DFT results

Formula & Space group & Case & Method & Remark & Result & experimental value \\
\hline
rhombohedral ordered ScIn0.5Al0.5O3 & R3 & - & HSE & - & calculated maximum gap around the Fermi energy 5.529 eV; calculated energy gap between occupied and unoccupied states 5.529 eV & - \\
half-Heusler ScPtSb & F-43m & - & GGA-PBEsol & - & calculated maximum gap around the Fermi energy 0.669 eV; calculated energy gap between occupied and unoccupied states 0.669 eV & - \\
rhombohedral BaZrO3 (barium zirconium oxide) & R-3m & at a (111) biaxial strain of -2% & r²SCAN & - & calculated maximum gap around the Fermi energy 3.603 eV; calculated energy gap between occupied and unoccupied states 3.603 eV & unstrained BaZrO3 (cubic perovskite, Pm-3m): band gap 5.3 eV \\
spinel cadmium aluminum selenide & - & neutral Vac(Cd) defect, 28-atom simulation cell & DFT-LDA & doubtful: the moment doesn't fit the electron count, so bands are partly filled on this k-mesh & calculated maximum gap around the Fermi energy 1.232 eV; calculated energy gap between occupied and unoccupied states 0.000 eV & undoped CdAl2Se4 (I-4): band gap 2.95 eV (single crystal, 295 K, transmittance and reflectance) \\
tetragonal SnO2 (tin(IV) oxide) & I-42d & neutral Vac(Sn) defect, 24-atom simulation cell & HSE & - & calculated maximum gap around the Fermi energy 2.438 eV; calculated energy gap between occupied and unoccupied states 2.438 eV; total magnetic moment per cell 4 Bohr magnetons; largest on-site spin moment 0.880 Bohr magnetons & undoped SnO2 (rutile, P42/mnm): band gap 3.8 eV (powder, UV-vis-NIR diffuse reflectance) \\
orthorhombic ordered Ge0.75Si0.25O2 & Immm & neutral Vac(O) defect (site 3 of 3), 36-atom simulation cell & SCAN & - & calculated maximum gap around the Fermi energy 2.137 eV; calculated energy gap between occupied and unoccupied states 2.137 eV & - \\
trigonal SrMg2N2 & P-3m1 & Sb(Mg) defect, 25% Sb doping & PW91 & - & calculated maximum gap around the Fermi energy 0.373 eV; calculated energy gap between occupied and unoccupied states 0.000 eV & - \\
rhombohedral KYS2 & R-3m & - & PBE0 & - & calculated maximum gap around the Fermi energy 4.064 eV; calculated energy gap between occupied and unoccupied states 4.064 eV & KYS2 (R-3m): band gap 4.01 eV (doped, band edge in photoluminescence excitation) \\
rhombohedral ordered In0.5Ga0.5AlO3 & R3 & Pb(In) defect, 1 out of 4 & GGA-PBE & - & calculated maximum gap around the Fermi energy 1.446 eV; calculated energy gap between occupied and unoccupied states 0.000 eV & - \\
α-calcium pentafluoroaluminate & C2/c & neutral Vac(F) defect (site 1 of 3), 28-atom simulation cell & HSE06@PBE & - & calculated maximum gap around the Fermi energy 6.278 eV; calculated energy gap between occupied and unoccupied states 1.857 eV; total magnetic moment per cell 1 Bohr magnetons; largest on-site spin moment 0.147 Bohr magnetons & - \\
beta-indium(II) selenide & - & - & HSE03 & - & calculated maximum gap around the Fermi energy 1.002 eV; calculated energy gap between occupied and unoccupied states 1.002 eV & band gap 1.28 eV \\
CdSnO3 & R32 & - & PBE0 & - & calculated maximum gap around the Fermi energy 2.867 eV; calculated energy gap between occupied and unoccupied states 2.867 eV & CdSnO3 (perovskite): band gap 3.0 eV \\
orthorhombic ordered Mg0.5Cd0.5F2 & Cmmm & O(F) defect (4-fold site), biaxial ε_∥ = +1.5% on (010) ≡ {110}_tet, 12.5% O & GGA-PBEsol & - & calculated maximum gap around the Fermi energy 2.347 eV; calculated energy gap between occupied and unoccupied states 0.590 eV & - \\
tetragonal ordered Zr0.75Ti0.25O2 & I-42m & neutral Li(i) defect, 24-atom simulation cell & HSE & - & calculated maximum gap around the Fermi energy 3.325 eV; calculated energy gap between occupied and unoccupied states 1.025 eV; total magnetic moment per cell 1 Bohr magnetons; largest on-site spin moment 0.660 Bohr magnetons & - \\
In5AlP6 & P-4m2 & neutral P vacancy (site 2 of 3), 24-atom cell & GGA-PBEsol & doubtful: the moment doesn't fit the electron count, so bands are partly filled on this k-mesh & calculated maximum gap around the Fermi energy 0.386 eV; calculated energy gap between occupied and unoccupied states 0.000 eV & - \\
galaxite (manganese(II) aluminate) & - & neutral Vac(Mn) defect, 28-atom simulation cell & SCAN & - & calculated maximum gap around the Fermi energy 1.985 eV; calculated energy gap between occupied and unoccupied states 0.000 eV & - \\
AlBN2 & Pmc21 & neutral H interstitial, 64-atom cell & GGA-PBEsol & - & calculated maximum gap around the Fermi energy 2.705 eV; calculated energy gap between occupied and unoccupied states 0.750 eV & - \\
rhombohedral ordered Ga1.5Al0.5O3 & R3 & neutral Vac(Ga) defect (site 2 of 3), 40-atom simulation cell & GGA-PBEsol & - & calculated maximum gap around the Fermi energy 3.090 eV; calculated energy gap between occupied and unoccupied states 0.000 eV & Ga1.5Al0.5O3 (alloy, monoclinic beta, C2/m): band gap 5.15 eV (film, XPS energy loss onset) \\
monoclinic ordered Sn0.75Ge0.25O2 & C2/m & - & GGA-PBE & - & calculated maximum gap around the Fermi energy 0.911 eV; calculated energy gap between occupied and unoccupied states 0.911 eV & - \\
hexagonal SnC (tin monocarbide) & P63mc & - & r2SCAN+D3(BJ) & - & calculated maximum gap around the Fermi energy 1.108 eV; calculated energy gap between occupied and unoccupied states 1.108 eV & - \\
beta-GaS & P63/mmc & Se substituting for S, 1 in 16 & r2SCAN+D3(BJ) & - & calculated maximum gap around the Fermi energy 1.871 eV; calculated energy gap between occupied and unoccupied states 1.871 eV & undoped GaS (P63/mmc): band gap 2.55 eV (derivative of transmittance and reflectance spectra) \\
rhombohedral In2O3 (diindium trioxide) & R3m & neutral Vac(O) defect (site 2 of 3), 35-atom simulation cell & optB88-vdW & - & calculated maximum gap around the Fermi energy 0.894 eV; calculated energy gap between occupied and unoccupied states 0.894 eV & undoped In2O3 (Ia-3): band gap 2.7 eV (300 K, indirect) \\
rhombohedral ordered Ga0.8Al0.2P & R3m & Sn(Ga) defect (site 4 of 4), 25% Sn doping & GGA-PBEsol & doubtful & calculated maximum gap around the Fermi energy 0.512 eV & - \\
tetragonal BaCu2Se2 & I4/mmm & As(Se) defect, 1 out of 10 & PW91 & - & calculated maximum gap around the Fermi energy 0.249 eV; calculated energy gap between occupied and unoccupied states 0.000 eV & undoped BaCu2Se2 (Pnma): band gap 1.63 eV (diffuse reflectance) \\